* ordered Hf₀.₅Zr₀.₅GeO₄ (space group #5), V(O) (q = 0) (site 2 of 2), 24-atom cell: HSE06@PBE calculated largest E_g near the Fermi energy 4.051 eV, calculated HOMO-LUMO gap 4.051 eV
* zinc-blende Si₀.₅Ge₀.₅: r2SCAN (remark: doubtful: the k-points may have missed a band edge, or a crossing of bands) calculated largest E_g near the Fermi energy 0.882 eV, calculated HOMO-LUMO gap 0.882 eV; vs expt.: Si0.5Ge0.5 (alloy, amorphous): optical gap 1.43 eV (film, hydrogenated a-Si,Ge:H, about 50 at.% Ge, magnetron sputtered, Tauc plot)
* ordered Mg₀.₅Zn₀.₅Ga₂O₄ (space group #216): HSE06@PBE calculated largest E_g near the Fermi energy 4.294 eV, calculated HOMO-LUMO gap 4.294 eV; vs expt.: Mg0.5Zn0.5Ga2O4 (alloy, spinel, Fd-3m): band gap 4.75 eV (single crystal)
* In2PAs (space group P-4m2): r2SCAN calculated largest E_g near the Fermi energy 0.522 eV, calculated HOMO-LUMO gap 0.522 eV
* CrF2 (space group P21/c), O substituting for F, under -1.2% of biaxial strain in the (100) plane, 4.17% O: PBE0 calculated largest E_g near the Fermi energy 2.662 eV, calculated HOMO-LUMO gap 2.662 eV, total magnetization of the cell 47 μ_B, maximum site-projected spin moment 3.108 μ_B
* Al₂Se₃ (space group #9): LDA calculated largest E_g near the Fermi energy 1.742 eV, calculated HOMO-LUMO gap 1.742 eV; vs expt.: band gap 3.1 eV (α, monoclinic)
* zinc-blende ZnS (space group #216): MS2 calculated largest E_g near the Fermi energy 2.505 eV, calculated HOMO-LUMO gap 2.505 eV; vs expt.: band gap 3.7 eV (zincblende, 300 K)
* rutile MnF₂ (space group #136), Liᵢ (q = 0), 24-atom cell: B3LYP calculated largest E_g near the Fermi energy 3.959 eV, calculated HOMO-LUMO gap 0.000 eV; vs expt.: undoped MnF2 (rutile, P42/mnm): band gap 9.0 eV
* Ba₂OI₂ (space group #72): HSE06@PBE calculated largest E_g near the Fermi energy 4.281 eV, calculated HOMO-LUMO gap 4.281 eV
* Cs₂SbCl₆ (space group #141), V(Cs) (q = 0), 36-atom cell: PBEsol calculated largest E_g near the Fermi energy 2.904 eV, calculated HOMO-LUMO gap 0.000 eV
* SnSi4C5 (space group P3m1), Ge substituting for Si (site 3 of 4), 1 in 12: GFN1-xTB (tight binding) calculated largest E_g near the Fermi energy 2.007 eV, calculated HOMO-LUMO gap 2.007 eV
* ZnAl₂O₄ spinel, Sn(Al), 1 in 8: rev-vdW-DF2 calculated largest E_g near the Fermi energy 2.812 eV, calculated HOMO-LUMO gap 0.000 eV
* BN (space group #187): PBE calculated largest E_g near the Fermi energy 4.329 eV, calculated HOMO-LUMO gap 4.329 eV; vs expt.: optical gap 6.04 eV (deep-UV cryogenic micro-photoluminescence of the exciton)
* GaSe (space group P-6m2), Fe substituting for Ga (site 2 of 2), 1 in 16: LDA (remark: doubtful: the moment doesn't fit the electron count, so bands are partly filled on this k-mesh) calculated largest E_g near the Fermi energy 0.323 eV, calculated HOMO-LUMO gap 0.000 eV; vs expt.: undoped GaSe (P-6m2): band gap 2.0 eV (300 K)
* α-quartz GeO₂: LDA calculated largest E_g near the Fermi energy 3.257 eV, calculated HOMO-LUMO gap 3.257 eV; vs expt.: band gap 6.6 eV (hexagonal, quartz type)
* Bi₂GeO₅ (space group #36), V(Bi) (q = 0), 32-atom cell: HSE06 calculated largest E_g near the Fermi energy 2.357 eV, calculated HOMO-LUMO gap 0.841 eV, total magnetization of the cell 1 μ_B, maximum site-projected spin moment 0.133 μ_B; vs expt.: Bi2GeO5 (orthorhombic, Cmc21): optical gap 3.35 eV (powder, nanostructure, from absorption edge near 370 nm, nanosheet microflowers, UV-vis diffuse reflectance)